Compound	Space group	Case	Theory	Remark	top zone-centre optical mode [cm-1]	experiment
B5P2AsSb2	R3m, #160	-	PET-MAD-S 1.6 (machine-learned potential)	without LO-TO splitting	796	-
InGa5P4As2	P3m1, #156	-	HSE06	without LO-TO splitting	385	-
WTa3 intermetallic	Cmmm, #65	-	PET-MAD-S 1.6 (machine-learned potential)	without LO-TO splitting	148	-
Sc2TiRu3Si3 (scandium titanium ruthenium silicide)	Amm2, #38	-	PBEsol	without LO-TO splitting	432	-
HgAl2 intermetallic	Fm-3m, #225	at the lattice parameters of AuAl2	r2SCAN	without LO-TO splitting	286	-
NaAlS2	P-3m1	-	PET-OMat-S (machine-learned potential)	without LO-TO splitting	441	-
La3Mg2Ga	P-3m1	-	r2SCAN	without LO-TO splitting	211	-
Sn2Ge2Se3Te	Pm, #6	uniaxially strained by +1.5% along [010]	r2SCAN+rVV10	without LO-TO splitting	211	-
AgCuZnGeTe4	I-4, #82	ε_biax = -0.75% in the (001) plane	MACE-MPA-0 (machine-learned potential)	without LO-TO splitting	193	-
Ta2O5	Fdd2	on the lattice of V2O5	r2SCAN	without LO-TO splitting	908	-
La2Ni3Ge	P-6m2	-1% biaxial strain in the (0001) plane	MACE-MPA-0 (machine-learned potential)	without LO-TO splitting	227	-
Mg2SiO4	Fd-3m, #227	uniaxially strained by +1.5% along [111]	PBEsol	without LO-TO splitting	805	unstrained Mg2SiO4 (spinel, Fd-3m): highest zone-centre phonon 837 cm⁻¹ (powder, micro-Raman)